DFT results

compound  space group  functional  volume [Å³ per atom]  experimental value
monoclinic K2Ca2PoO6  #12  r2SCAN  17.1  -
Pa2AsON  P3m1  r2SCAN  17.8  -
tetragonal BaCuAlGe2  #119  r2SCAN  21.0  -
orthorhombic ScAu2In2  #59  r2SCAN  21.7  -
orthorhombic FeB2  #59  r2SCAN  7.6  FeB2 (P6/mmm): volume 8.12 Å³/atom (diffraction)
monoclinic BaCeGeO5  #15  r2SCAN  16.5  -
triclinic RbTlGeO3  #2  r2SCAN  20.5  -
tetragonal ScCrRu2C  #123  r2SCAN  13.3  -
orthorhombic SrTb2Se4  #62  r2SCAN+rVV10  27.6  -
orthorhombic Cs2LiTiCl6  #71  r2SCAN+U+rVV10  25.8  -
tetragonal Ti4FeRh  #123  r2SCAN  14.7  -
monoclinic Zr5MoN6  #12  r2SCAN  11.7  -
Pb7V4O8F18  P21/c  r2SCAN  13.9  volume 13.87 Å³/atom (100 K, diffraction)
AgRhF4  Cmmm  r2SCAN  14.7  -
monoclinic Y3Cu4In7  #12  r2SCAN  21.0  -
Ga4Sb2O9  Pbam  r2SCAN  12.8  -